DFT results

Compound; Symmetry; Case; experimental value; Functional; Result
orthorhombic TiNbO₄; Cmmm, orthorhombic; -; -; PBEsol; "lattice constant a 6.623 Å; lattice constant b 6.760 Å; lattice constant c 2.954 Å; density 5.142 g/cm³; mean distance to the nearest neighbour 1.982 Å; shortest distance from Ti to its first shell of neighbours 1.968 Å"
WMo3Se8; P-6m2; +0.5% uniaxial strain along [1-100]; -; PBE+D3(BJ); "lattice constant a 3.289 Å; lattice constant c 25.47 Å; density 7.701 g/cm³; mean distance to the nearest neighbour 2.528 Å; shortest distance from W to its first shell of neighbours 2.534 Å; longest distance from W to its first shell of neighbours 2.538 Å"
monoclinic AgInCuSn; Pm, monoclinic; -; -; PBEsol; "lattice constant a 5.441 Å; lattice constant b 4.196 Å; lattice constant c 6.696 Å; density 8.800 g/cm³; mean distance to the nearest neighbour 2.697 Å; β of the conventional cell 91.07 °"
monoclinic NbMoS₃; P2₁/m, monoclinic; -; -; r2SCAN; "lattice constant a 6.228 Å; lattice constant b 3.282 Å; lattice constant c 8.739 Å; density 5.457 g/cm³; mean distance to the nearest neighbour 2.422 Å; β of the conventional cell 103.8 °"
trigonal MnFe₂Ni₉; P3̄m1, trigonal; under biaxial strain of +3% in the (0001) plane; -; PBEsol; "lattice constant a 5.090 Å; lattice constant c 5.956 Å; density 8.634 g/cm³; mean distance to the nearest neighbour 2.460 Å; shortest distance from Ni to its first shell of neighbours 2.454 Å; longest distance from Ni to its first shell of neighbours 2.566 Å"
Au3InBi; P2/m; -1% biaxial strain in the (001) plane; -; PBEsol; "lattice constant a 5.955 Å; lattice constant b 4.714 Å; lattice constant c 7.905 Å; density 13.69 g/cm³; mean distance to the nearest neighbour 2.784 Å; shortest distance from Au to its first shell of neighbours 2.725 Å"
orthorhombic Sb₃InO₄S₂; Amm2, orthorhombic; under an applied pressure of 8 GPa; -; PBEsol; "lattice constant a 5.074 Å; lattice constant b 5.076 Å; lattice constant c 11.28 Å; density 6.951 g/cm³; mean distance to the nearest neighbour 2.283 Å"
trigonal Hf₂MoN₃; P3̄m1, trigonal; under biaxial strain of +1.2% in the (0001) plane; -; r2SCAN; "lattice constant a 3.236 Å; lattice constant c 7.399 Å; density 12.24 g/cm³; mean distance to the nearest neighbour 2.206 Å; shortest distance from N to its first shell of neighbours 2.171 Å; longest distance from N to its first shell of neighbours 2.306 Å"
BiSbS₃; -; sheet; -; PBEsol; "lattice constant a 3.928 Å; mean distance to the nearest neighbour 2.725 Å; height between the outermost atoms 6.534 Å"
trigonal Hf₃TiAl₂C₂; P3̄m1, trigonal; -; -; r2SCAN; "lattice constant a 3.215 Å; lattice constant c 28.36 Å; density 8.650 g/cm³; mean distance to the nearest neighbour 2.398 Å; shortest distance from Ti to its first shell of neighbours 2.156 Å; longest distance from Ti to its first shell of neighbours 2.156 Å"
hexagonal Na₂MgSn; P6₃/mmc, hexagonal; -; a = 5.049, c = 10.095 Å (single crystal, single-crystal X-ray diffraction); PBE; "lattice constant a 5.074 Å; lattice constant c 10.10 Å; density 2.787 g/cm³; mean distance to the nearest neighbour 3.130 Å"
rhombohedral Ag₂TaNbO₆; R3, rhombohedral; -; -; PBE; "lattice constant a 5.570 Å; lattice constant c 13.97 Å; density 7.769 g/cm³; mean distance to the nearest neighbour 2.030 Å"